1. tetragonal MnFe2Ni (space group I4/mmm, tetragonal): PET-OMat-S (machine-learned potential) cell volume per atom 11.3 Å³ per atom
2. orthorhombic MgNiTh2N4 (space group Pmm2, orthorhombic): hybrid DFT (HSE06) cell volume per atom 14.9 Å³ per atom
3. tetragonal K2TeBr4I2 (space group I4/m, tetragonal): DFT-LDA cell volume per atom 32.6 Å³ per atom
4. RuCoNiAl3 (space group P4mm): HSE12 cell volume per atom 12.0 Å³ per atom
5. orthorhombic AgIn2NiBi2 (space group F222, orthorhombic): BEEF-vdW cell volume per atom 24.2 Å³ per atom
6. monoclinic CaTl2I4 (space group C2/m, monoclinic), at 3 GPa: OFR2 cell volume per atom 34.0 Å³ per atom
7. tetragonal WAl3 (space group P4/mmm, tetragonal): WC cell volume per atom 15.7 Å³ per atom
8. hexagonal KLaS2 (space group P6_3/mmc, hexagonal): BEEF-vdW cell volume per atom 29.9 Å³ per atom [expt.: KLaS2 (R-3m): volume = 28.79 Å³/atom (300 K, diffraction)]
9. Sn5GeSi3C (space group Cm), -1.5% biaxial strain in the (001) plane: HSE12 cell volume per atom 24.1 Å³ per atom
10. cubic ordered Rb0.75K0.25H (space group Pm-3m, cubic): DFT (PBEsol) cell volume per atom 25.1 Å³ per atom
11. triclinic Sn3GeSi2 (space group P-1, triclinic): DFT (r2SCAN) cell volume per atom 27.4 Å³ per atom
12. tetragonal YRh2NiB (space group P4/mmm, tetragonal), ε_[100] = -1%, uniaxial: DFT (PBEsol) cell volume per atom 13.6 Å³ per atom